Computed values

DFT-r2SCAN gives a Ni-on-Si substitution in Ti₁₀Ge₃Si₃ (P-62m) (1 in every 6 substituted) a lattice constant a of 7.481 angstrom, a unit-cell parameter c of 5.163 angstrom, a ⟨dNN⟩ (dopant site, 11-fold coordination) of 2.709 angstrom and a change in average atomic volume of -0.349 %.

DFT-r2SCAN predicts that Hf₂PtNiSi₂ (R3m) has a lattice constant a of 4.186 angstrom, a unit-cell parameter c of 20.52 angstrom, a ρ of 10.67 g cm⁻³, a mean nearest-neighbour distance of 2.516 angstrom and a shortest nearest-neighbor distance of 2.469 angstrom.

Experimentally, UAl3 (Pm-3m) has a = 4.254 Å (ordered Cu3Au type) and a density of 6.7 g/cm³ (293 K). DFT-PBEsol gives UAl₃ (Pm-3m) (remark: not the ground state) a lattice constant a of 4.218 angstrom, a ρ of 7.057 g cm⁻³, a mean nearest-neighbour distance of 2.983 angstrom and a shortest nearest-neighbor distance of 2.983 angstrom.

DFT-r2SCAN predicts that CuGe (P63/mmc) has a lattice constant a of 3.795 angstrom and a unit-cell parameter c of 4.893 angstrom.

DFT-PBEsol gives a Pt-on-Mo substitution in wolframite-type NiMoO₄ (P2/c) (1 in every 4 substituted) a lattice constant a of 4.432 angstrom, a unit-cell edge length b of 5.516 angstrom, a unit-cell parameter c of 4.913 angstrom, a ⟨dNN⟩ (dopant site, 6-fold coordination) of 1.997 angstrom and a change in average atomic volume of -2.247 %.

DFT-r2SCAN predicts that a Pb-on-Hf substitution in Hf₂Si (I4/mcm) (1 in every 16 substituted) has a lattice constant a of 6.587 angstrom, a unit-cell parameter c of 5.181 angstrom, a ⟨dNN⟩ (dopant site, 15-fold coordination) of 3.226 angstrom and a change in average atomic volume of 1.056 %.

DFT-r2SCAN gives a Ge-on-Sb substitution (next to 1 Ga and 3 In) in In₆Ga₂As₅Sb₃ (Pm) (1 in every 6 substituted) a lattice constant a of 8.679 angstrom, a unit-cell edge length b of 4.311 angstrom, a unit-cell parameter c of 12.38 angstrom, a ⟨dNN⟩ (dopant site, 4-fold coordination) of 2.582 angstrom and a change in average atomic volume of -1.536 %.

DFT-r2SCAN gives Sn substituting for In (site 2 of 2) in Sc12ZrIn3 (P4/mmm) (1 in 6) a lattice constant a of 4.517 angstrom, a unit-cell parameter c of 18.39 angstrom, a ⟨dNN⟩ (dopant site, 12-fold coordination) of 3.215 angstrom and a change in average atomic volume of -0.148 %.

DFT-r2SCAN predicts that a Ge-on-Zn substitution in kesterite-type Cu₂ZnSnS₄ (1 in every 4 substituted) has a lattice constant a of 5.439 angstrom, a unit-cell parameter c of 10.96 angstrom, a ⟨dNN⟩ (dopant site, 4-fold coordination) of 2.574 angstrom and a change in average atomic volume of 2.234 %.

DFT-r2SCAN predicts that As substituting for Au in delta-AuSn (P63/mmc) (1 in 16) has a lattice constant a of 4.367 angstrom, a unit-cell parameter c of 5.611 angstrom, a ⟨dNN⟩ (dopant site, 8-fold coordination) of 2.899 angstrom and a change in average atomic volume of 0.707 %.

DFT-HSE06 gives Pb substituting for As (site 2 of 2) in Cs2As3 (Fmmm) (1 in 18) a lattice constant a of 9.879 angstrom, a unit-cell edge length b of 10.56 angstrom, a unit-cell parameter c of 16.13 angstrom, a ⟨dNN⟩ (dopant site, 2-fold coordination) of 2.667 angstrom and a change in average atomic volume of 2.188 %.

DFT-r2SCAN predicts that a Hf-on-Ba substitution in Ba₂CuO₃ (Immm) (1 in every 10 substituted) has a lattice constant a of 3.759 angstrom, a unit-cell edge length b of 4.144 angstrom, a unit-cell parameter c of 13.19 angstrom, a ⟨dNN⟩ (dopant site, 7-fold coordination) of 2.351 angstrom and a change in average atomic volume of 0.559 %.

DFT-r2SCAN predicts that NbMoPt₁₄ (P4/mmm) has a lattice constant a of 5.560 angstrom and a unit-cell parameter c of 7.953 angstrom.

DFT-r2SCAN predicts that Pb substituting for Ni in NiTa2O6 (P42/mnm) (1 in 4) has a lattice constant a of 4.800 angstrom, a unit-cell parameter c of 9.269 angstrom, a ⟨dNN⟩ (dopant site, 6-fold coordination) of 2.353 angstrom and a change in average atomic volume of 5.161 %.

Experimentally, KNbO3 (P4mm) has a = 3.997, c = 4.063 Å (tetragonal). DFT-PBEsol gives KNbO3 (P4mm) a lattice constant a of 3.970 angstrom and a unit-cell parameter c of 4.061 angstrom.

DFT-r2SCAN predicts that In substituting for Al (2-fold site) in FeAl5 (I4/mcm) (1 in 40) has a lattice constant a of 6.252 angstrom, a unit-cell parameter c of 9.589 angstrom, a ⟨dNN⟩ (dopant site, 2-fold coordination) of 2.518 angstrom and a change in average atomic volume of 1.166 %.

DFT-r2SCAN gives MnFeAl₂ (Fm-3m) (remark: doubtful: the cell may not be fully relaxed) a lattice constant a of 5.873 angstrom.

DFT-HSE06 predicts that Mg₂AgF₅ (Cmcm) has a lattice constant a of 3.896 angstrom, a unit-cell edge length b of 10.31 angstrom, a unit-cell parameter c of 10.10 angstrom, a ρ of 4.114 g cm⁻³, a mean nearest-neighbour distance of 2.040 angstrom and an average distance from Mg to its 6 nearest neighbors of 2.011 angstrom.

DFT-r2SCAN predicts that a Sn-on-Mg substitution in SrMgCu₂Si₂ (P-3m1) (1 in every 4 substituted) has a lattice constant a of 4.158 angstrom, a unit-cell parameter c of 7.418 angstrom, a ⟨dNN⟩ (dopant site, 12-fold coordination) of 2.824 angstrom and a change in average atomic volume of 1.475 %.

Experiment gives DyCoGa5 (P4/mmm) a = 4.216, c = 6.802 Å (HoCoGa5 type). DFT-PBEsol gives DyCoGa5 (P4/mmm) a lattice constant a of 4.144 angstrom and a unit-cell parameter c of 6.698 angstrom.

DFT-r2SCAN predicts that Sr₂Au₃Ga₄Bi (C222) has a lattice constant a of 6.402 angstrom, a unit-cell edge length b of 6.446 angstrom and a unit-cell parameter c of 11.05 angstrom.

DFT-r2SCAN gives Hf2NbMoC4 (R3m) a lattice constant a of 3.210 angstrom, a unit-cell parameter c of 31.14 angstrom, a ρ of 10.64 g cm⁻³, a mean nearest-neighbour distance of 2.251 angstrom and a shortest nearest-neighbor distance of 2.204 angstrom.

DFT-HSE06 gives P substituting for C in LaCO (C2/m) (1 in 8) a lattice constant a of 7.081 angstrom, a unit-cell edge length b of 4.015 angstrom, a unit-cell parameter c of 7.468 angstrom, an average distance from the dopant atom to the nearest neighboring atom of 1.612 angstrom and a change in average atomic volume of 2.416 %.

As measured, BaNiO3 (P63/mmc) has a = 5.625, c = 4.82 Å (powder X-ray diffraction). DFT-PBEsol gives 2H-BaNiO₃ a lattice constant a of 5.585 angstrom and a unit-cell parameter c of 4.778 angstrom.

DFT-r2SCAN predicts that In substituting for Sn in Cd2HfSnO6 (R3) (1 in 4) has a lattice constant a of 5.542 angstrom, a unit-cell parameter c of 14.32 angstrom, a ⟨dNN⟩ (dopant site, 6-fold coordination) of 2.152 angstrom and a change in average atomic volume of 1.042 %.

DFT-r2SCAN gives a B-on-C substitution in TiTa₂C₂ (C2/c) (1 in every 12 substituted) a lattice constant a of 5.361 angstrom, a unit-cell edge length b of 9.385 angstrom, a unit-cell parameter c of 5.377 angstrom, a ⟨dNN⟩ (dopant site, 6-fold coordination) of 2.202 angstrom and a change in average atomic volume of 0.737 %.

DFT-r2SCAN gives a Re-on-Zr substitution in BaZrO₃ (I4/mcm) (1 in every 6 substituted) a lattice constant a of 5.910 angstrom, a unit-cell parameter c of 8.358 angstrom, a ⟨dNN⟩ (dopant site, 6-fold coordination) of 2.043 angstrom and a change in average atomic volume of -1.817 %.

DFT-r2SCAN predicts that Ir₂BiO₆ (P-31m) (remark: not the ground state) has a lattice constant a of 5.275 angstrom and a unit-cell parameter c of 4.788 angstrom.

DFT-r2SCAN predicts that a P-on-S substitution in Cu₂ZnGeS₂Te₂ (C2) (1 in every 8 substituted) has a lattice constant a of 12.61 angstrom, a unit-cell edge length b of 5.627 angstrom, a unit-cell parameter c of 5.633 angstrom, a ⟨dNN⟩ (dopant site, 4-fold coordination) of 2.270 angstrom and a change in average atomic volume of -0.067 %.

DFT-r2SCAN predicts that Hf₂NbWC₄ (P-1) has a lattice constant a of 3.186 angstrom, a unit-cell edge length b of 5.517 angstrom and a unit-cell parameter c of 5.555 angstrom.

DFT-r2SCAN predicts that a Sb-on-Ge substitution in HfRu₂Ge (Fm-3m) (1 in every 8 substituted) has a lattice constant a of 6.242 angstrom, a ⟨dNN⟩ (dopant site, 8-fold coordination) of 2.728 angstrom and a change in average atomic volume of 1.289 %.

DFT-r2SCAN predicts that Cu substituting for Co in CsCl-type CoSi (Pm-3m) (1 in 16) has a lattice constant a of 2.770 angstrom, a ⟨dNN⟩ (dopant site, 8-fold coordination) of 2.424 angstrom and a change in average atomic volume of 0.646 %.